Compound & Symmetry & System & measured & Functional & Result \\
\hline
CaGe₂S₂ & P3̄m1, #164 & - & - & DFT (PBEsol) & modulus of rigidity (G) 27 GPa; Young's modulus E 70 GPa \\
Be₃SiO₅ & P1̄, #2 & - & - & HSE06 hybrid DFT & calculated energy band gap 6.42 eV \\
HgGaAlSiAs₄ & I4̄, #82 & - & - & r2SCAN+rVV10 & formation energy from the elements -0.28 eV/atom \\
NaAlSbAs₃ & Pnma, #62 & temperature: 300 & - & r2SCAN+rVV10 & LTC in the direction of easiest heat flow at 300 K from the phonon Boltzmann equation at the r2SCAN level 2.16 W/(m K); direction-averaged phonon thermal conductivity of the isotopically pure crystal at 300 K from the Boltzmann transport equation with r2SCAN 1.15 W/(m K); four-phonon scattering fraction for heat-carrying modes at 300 K from the Boltzmann transport equation with r2SCAN 27.4 %; thermal-conductivity-weighted median phonon mean free path at 300 K from r2SCAN BTE calculations 7.3 nm; aa component of the lattice thermal conductivity tensor at 300 K (BTE with r2SCAN force constants) 0.54 W/(m K); b-axis κl at T = 300 K obtained by solving the BTE with the r²SCAN functional 2.16 W/(m K) \\
cubic potassium tantalate & - & - & smallest direct gap = 4.15 eV (295 K, spectroscopic ellipsometry), density = 7.013 g/cm³ (perovskite type, X-ray cell volume) & HSE06 hybrid DFT & calculated Eg (direct) 4.24 eV; crystallographic density Dx 7.03 g/cm3; decomposition energy (negative if stable) -65 meV/atom \\
LaCuGe₃ & I4mm, #107 & - & - & r2SCAN meta-GGA & magnetic moment 0.00 μB per atom \\
ScSiS₃ & P3̄1m, #162 & - & - & r2SCAN+rVV10 & volume per atom 21.4 Å3/atom \\
MgTiV₂O₈ & P1̄, #2 & - & - & r2SCAN+U & static dielectric constant κ 28.0 \\
CaRhIr & Imma, #74 & - & - & r2SCAN meta-GGA & formation energy from the elements -0.49 eV/atom \\
ZrSnO₄ & Cmmm, #65 & temperature: 300 & - & Boltzmann equation in r2SCAN & r2SCAN BTE lattice thermal conductivity at 300 K, averaged over x, y and z 29.45 W/(m K); lowest principal lattice thermal conductivity at 300 K from the phonon Boltzmann equation with r2SCAN force constants 23.70 W/(m K); κph anisotropy ratio (max/min, 300 K, r2SCAN-BTE) 1.66; r2SCAN Boltzmann-equation mean phonon linewidth relative to frequency at 300 K 1.30 %; wave-like tunneling fraction of the lattice thermal conductivity at 300 K from the Boltzmann transport equation with r2SCAN 1.00 % \\
KBaGeNbO₆ & F4̄3m, #216 & - & - & r2SCAN meta-GGA & r2SCAN electronic dielectric constant 4.79 \\
Ta2RuH & Immm & - & - & rev-vdW-DF2 & volume per atom 13.0 Å3/atom \\
CaCo₂O₄ & P2/m, #10 & temperature: 300 & - & Boltzmann equation in PET-MAD, on a structure that the potential relaxed and DFT didn't & relative weight of the Wigner coherence term in κ_lat at 300 K (BTE with an ML interatomic potential) 1.00 %; τ_4ph⁻¹/τ_tot⁻¹ for heat-carrying phonons at T = 300 K (machine-learned potential, Boltzmann equation) 4.0 %; thermal-conductivity-weighted median phonon mean free path at 300 K from the BTE with a machine-learning interatomic potential 23.5 nm; phonon thermal conductivity along a at 300 K from the BTE with MLIP force constants 25.79 W/(m K); MLIP-based phonon thermal conductivity in the b direction at 300 K from Boltzmann transport theory 30.67 W/(m K); κL,c(300 K) from MLIP + phonon BTE 11.73 W/(m K) \\
BPH₄ & P2₁2₁2₁, #19 & - & - & the Bethe-Salpeter equation (on r2SCAN's bands) & S1 exciton binding energy (BSE) 1.368 eV; singlet–triplet energy gap ΔEST 361.1 meV; f_osc (first bright exciton, optimal polarization) 1.6 per nm³; total oscillator strength of the lowest bright exciton 0.55 per nm³; splitting between the lowest singlet and the first non-dark singlet 3 meV; E(first bright exciton) − E(S1) 166 meV \\
3C-SiC & F-43m & temperature: 300, grain: 20 & thermal conductivity = 490 W/(m K) (β (3C), single crystal, 300 K) & Boltzmann equation in r2SCAN & r2SCAN BTE lattice thermal conductivity at 300 K, averaged over x, y and z 491.65 W/(m K); lowest principal lattice thermal conductivity at 300 K from the phonon Boltzmann equation with r2SCAN force constants 491.65 W/(m K); κph anisotropy ratio (max/min, 300 K, r2SCAN-BTE) 1.00; r2SCAN Boltzmann-equation mean phonon linewidth relative to frequency at 300 K 0.10 %; wave-like tunneling fraction of the lattice thermal conductivity at 300 K from the Boltzmann transport equation with r2SCAN 1.00 %; average lattice thermal conductivity at 300 K for a grain size of 20 nm (r2SCAN) 40.7 W/(m K) \\
(100) Li₃B₃Te₂O₁₂ surface & Ia3̄d, #230 & - & - & r2SCAN meta-GGA & surface energy γ 1.11 J/m2 \\
Hf(CN2)2 & C2/c & - & - & DD-r2SCANH with spin-orbit coupling & calculated energy band gap 4.33 eV \\
(103̄) Li₅Al₁₀Nb₃V₂N₂₀ surface & P2₁, #4 & - & - & r2SCAN meta-GGA & surface energy γ 1.70 J/m2 \\
Ba₂Pd & I4₁/amd, #141 & - & - & DFT (PBEsol) & magnetic moment 0.00 μB per atom \\
Li2Ta3S6 & P63/mcm & - & - & r2SCAN meta-GGA & B0 73 GPa \\
SbAs & P63mc & - & - & HSE06 with spin-orbit coupling & spin–orbit lowering of the HSE06 gap Eg 0.00 eV \\
calcium orthostannate & Pmc2₁, #26 & - & - & HSE06 hybrid DFT & lattice thermal conductivity along the a axis at 300 K from the Boltzmann transport equation with HSE06 7.24 W/(m K); lattice thermal conductivity along the b axis at 300 K from the Boltzmann transport equation with HSE06 2.36 W/(m K); HSE06 κph(300 K) along the crystallographic c axis from the Peierls–Boltzmann equation 3.16 W/(m K); phonon MFP at 50% of cumulative κL at 300 K from the HSE06 Boltzmann transport equation 16.7 nm; isotropic average of κl at 300 K in the absence of isotopic disorder (HSE06 Boltzmann transport calculation) 4.29 W/(m K); four-phonon scattering fraction for heat-carrying phonons at 300 K (BTE, HSE06) 8.0 % \\
HgBeTe2 & I-42d & carriers: holes & - & a thermal average over PBEsol's bands (fitted to HSE06's, with spin-orbit coupling) & valence-band conductivity effective mass based on HSE06 bands 0.437 m₀ \\
PbSn₃Te₄ & Pm3̄m, #221 & - & - & r2SCAN+rVV10 with the gap of HSE06, with independent particles & optical constant k of the film at 248 nm 1.98; 248 nm refractive index (RI) of the film 0.53 \\